- thallium (Tl) [P63/mmc, hexagonal], +1% biaxial strain in the (0001) plane: PET-OMAD-S (machine-learned potential) cell volume per atom 29 Å³/atom; vs observed: unstrained Tl (P63/mmc): volume = 28.57 Å³/atom (297 K, diffraction)
- Sn2Si2CGe3 [Cmm2, orthorhombic]: SevenNet-l3i5 (machine-learned potential) cell volume per atom 22 Å³/atom
- Hf4CoIr3Sb4 [P-43m, cubic], +1.5% uniaxial strain along [111]: MACE-MPA-0 (machine-learned potential) cell volume per atom 21 Å³/atom
- L1₁-ordered PtCu: CHGNet 0.3.0 (machine-learned potential) cell volume per atom 14 Å³/atom
- GeSi2N4 [P21/m]: PET-OMat-S (machine-learned potential) cell volume per atom 11 Å³/atom
- HfZr2GeO8 [P-4m2], at 2.5 GPa: PET-OMat-S (machine-learned potential) cell volume per atom 11 Å³/atom
- InBN2 [P-4m2, tetragonal], +1.5% uniaxial strain along [110]: revTPSS cell volume per atom 10 Å³/atom
- CuAu-I ordered InGaAs2 [P-4m2], -1.5% uniaxial strain along [110]: PET-MAD-S 1.6 (machine-learned potential) cell volume per atom 25 Å³/atom
- MoAlGe [P3212], +1.2% biaxial strain in the (0001) plane: CHGNet 0.3.0 (machine-learned potential) cell volume per atom 15 Å³/atom
- SnGe [Pmma, orthorhombic], +1.6% uniaxial strain along [100]: PBEsol cell volume per atom 29 Å³/atom
- Ca5Co2Hg [I4/mcm, tetragonal]: PBE cell volume per atom 28 Å³/atom
- Cu2TeSe [P-6m2, hexagonal], at 6 GPa: MACE-MPA-0 (machine-learned potential) cell volume per atom 21 Å³/atom
- trigonal lithium niobate: PBE cell volume per atom 11 Å³/atom; vs observed: volume = 10.62 Å³/atom (diffraction)
- Zr3Sn [Fm-3m], +4.5% uniaxial strain along [111]: SevenNet-0 (machine-learned potential) cell volume per atom 23 Å³/atom; vs observed: unstrained Zr3Sn (Pm-3n): volume = 22.31 Å³/atom (diffraction)
- CoNiCu [P3m1, trigonal], -2% uniaxial strain along [1-100]: PBE cell volume per atom 11 Å³/atom
- Li2ZnCdP2 [P-4m2], -2% uniaxial strain along [100]: CHGNet 0.3.0 (machine-learned potential) cell volume per atom 17 Å³/atom
- VNbO4 [P21, monoclinic]: SevenNet-l3i5 (machine-learned potential) cell volume per atom 11 Å³/atom
- CrMoO6 [Imma, orthorhombic], at 4.5 GPa: PBEsol cell volume per atom 13 Å³/atom
- α-zirconium [P63/mmc, hexagonal]: WC cell volume per atom 23 Å³/atom; vs observed: volume = 23.28 Å³/atom (diffraction)
- Zn2STe [P-4m2, tetragonal], -2% biaxial strain in the (001) plane: PET-OMAD-S (machine-learned potential) cell volume per atom 23 Å³/atom
- ruthenium tetroxide (RuO4) [C2/c, monoclinic]: PET-OMAD-S+D3(BJ) (machine-learned potential) cell volume per atom 15 Å³/atom
- Ba2HfZrTe6 [P-3m1, trigonal], at 1 GPa: PBE cell volume per atom 34 Å³/atom
- LaRu3Si2 [P6/mmm], -2.4% biaxial strain in the (0001) plane: PBE cell volume per atom 17 Å³/atom; vs observed: unstrained LaRu3Si2 (P63/m): volume = 16.55 Å³/atom (diffraction)
- NaLiNb2O6 [R3, rhombohedral], -1.6% biaxial strain in the (0001) plane: PET-OMAD-S+D3(BJ) (machine-learned potential) cell volume per atom 11 Å³/atom
- CsRbLu2Se4 [P1, triclinic]: PBE cell volume per atom 31 Å³/atom
- Sr2CuAsO6 [Fm-3m, cubic]: SevenNet-0 (machine-learned potential) cell volume per atom 12 Å³/atom
- Ga7AlP8 [P3m1, trigonal], -1% biaxial strain in the (0001) plane: PET-MAD-S 1.6+D3(BJ) (machine-learned potential) cell volume per atom 20 Å³/atom
- TaMoN2 [Imm2, orthorhombic], -1.2% uniaxial strain along [010]: PET-OMAD-S (machine-learned potential) cell volume per atom 10 Å³/atom
- rock-salt niobium carbide [Fm-3m, cubic]: PBEsol cell volume per atom 11 Å³/atom; vs observed: volume = 11.16 Å³/atom (diffraction)
- Be2TaVC2 [P-6m2, hexagonal], -0.75% biaxial strain in the (10-10) plane: PET-OMat-S (machine-learned potential) cell volume per atom 9 Å³/atom
- Ge2O3 [P21/c, monoclinic]: r2SCAN cell volume per atom 11 Å³/atom
- iron arsenide (FeAs) [P63/mmc, hexagonal]: LDA (remark: not the ground state; doubtful) cell volume per atom 13 Å³/atom; vs observed: FeAs (Pnma): volume = 13.81 Å³/atom (diffraction)